We ran hybrid DFT (HSE06) on Lu₂TiO₅ (space group Pnma, #62) and found that its calculated direct band gap is 5.35 eV, its crystallographic density D_x is 7.72 g/cm³ and its E_hull (compound itself excluded from the hull) is -9 meV atom⁻¹.

We ran hybrid DFT (HSE06) on CaBiO₂Br (space group P2₁/m, #11) and found that its calculated direct band gap is 4.31 eV.

We ran DD-r²SCANH with spin-orbit coupling on SO₃I₂Cl (space group C2/m, #12) and found that its calculated VBM–CBM gap is 1.67 eV.

When LiMnCoSb (space group F4̄3m, #216) is calculated with DFT-PBE, the magnetization M is 1.00 μ_B/atom.

When SnSiO₃ (space group Pm3̄m, #221) is calculated with DFT-PBE, the average volume per atom is 10.2 Å³/atom.

We ran r²SCAN+rVV10 on CsNaZrO3 (space group Cmcm) and found that its formation energy is -2.75 eV per atom.

We ran hybrid DFT (HSE06) on BaIn₂Se₄ (space group I422, #97) and found that its calculated direct band gap is 2.85 eV. Measurements on BaIn2Se4 (Fddd) find a band gap of 2.62 eV (single crystal, 11 K, optical energy gap).

We ran DFT (r2SCAN) on MgHg₂ (space group I4/mmm, #139) and found that its incompressibility is 51 GPa.